GdCuAl3 (space group I4mm) | PBEsol | formation energy per atom: -0.5 eV atom⁻¹
MgInPO5 (space group P21/c, No. 14) | r2SCAN | formation energy per atom: -2.4 eV atom⁻¹
Na2LiRh3O6 (space group C2/m, No. 12) | SevenNet-l3i5 (machine-learned potential) | formation energy per atom: -1.1 eV atom⁻¹
TaNbAsP (space group Imm2) | PET-OMat-S (machine-learned potential) | formation energy per atom: -0.8 eV atom⁻¹
Sr3Ca4La (space group Im-3m, No. 229) | PBE | formation energy per atom: 0.0 eV atom⁻¹
In4Ga2Se3S3, 2D form | PET-MAD-S 1.6 (machine-learned potential) | formation energy per atom: -0.7 eV atom⁻¹
BiAsS2I2 (space group Pmc21, No. 26) | PBE+D3(BJ) | formation energy per atom: -0.5 eV atom⁻¹
Ti2V2Si3Ge (space group Fmm2, No. 42) | PBEsol | formation energy per atom: -0.5 eV atom⁻¹
Ba4HfZrPb2O12 (space group I4/mmm) | WC (remark: doubtful: it includes the strain energy of another functional's geometry) | formation energy per atom: -2.7 eV atom⁻¹
Ga3AsSb2 (space group Cmc21, No. 36) | r2SCAN (remark: doubtful: it includes the strain energy of another functional's geometry) | formation energy per atom: -0.3 eV atom⁻¹
NiGaS2BrCl, 2D form | PET-OMat-S (machine-learned potential) | formation energy per atom: -0.6 eV atom⁻¹
LaAsO4 (space group I41/amd) | PBE | formation energy per atom: -2.4 eV atom⁻¹; vs experiment: LaAsO4 (P21/c): formation enthalpy -1556.9 kJ/mol (298 K)
Hf3ZrN4 (space group Imm2, No. 44) | PET-MAD-S 1.6 (machine-learned potential) | formation energy per atom: -1.9 eV atom⁻¹
In4Al4AsP3Bi4 (space group Imm2, No. 44) | PET-OMat-S (machine-learned potential) | formation energy per atom: -0.1 eV atom⁻¹
LuScOs4 (space group P63mc, No. 186) | PBEsol | formation energy per atom: -0.4 eV atom⁻¹
PbScAlSnO6 (space group R3) | PBEsol | formation energy per atom: -2.3 eV atom⁻¹
Sn7Si (space group P-43m) | PBEsol | formation energy per atom: 0.1 eV atom⁻¹
Heusler Co2MnGa (space group Fm-3m, No. 225) | MACE-MPA-0 (machine-learned potential) | formation energy per atom: -0.3 eV atom⁻¹; vs experiment: formation enthalpy -120 kJ/mol, or -0.312 eV/atom (powder, 298 K, high-temperature direct synthesis calorimetry)
SnSi2CGe2 (space group P3m1) | PET-OMat-S (machine-learned potential) | formation energy per atom: 0.3 eV atom⁻¹
MgZnBr4 (space group P2/m, No. 10), 2D form, 1 ML | PET-MAD-S 1.6+D3(BJ) (machine-learned potential) | formation energy per atom: -1.5 eV atom⁻¹
Ta2Se8I (space group I422) | PBE (remark: doubtful: it includes the strain energy of another functional's geometry) | formation energy per atom: -0.5 eV atom⁻¹
AuCuSn8 (space group C222, No. 21) | revPBE (remark: doubtful: it includes the strain energy of another functional's geometry) | formation energy per atom: 0.0 eV atom⁻¹
Nb2WCrN2 (space group P4mm) | r2SCAN | formation energy per atom: -0.8 eV atom⁻¹
Hf2ZrSnS8 (space group C2/m) | PET-MAD-S 1.6 (machine-learned potential) | formation energy per atom: -1.5 eV atom⁻¹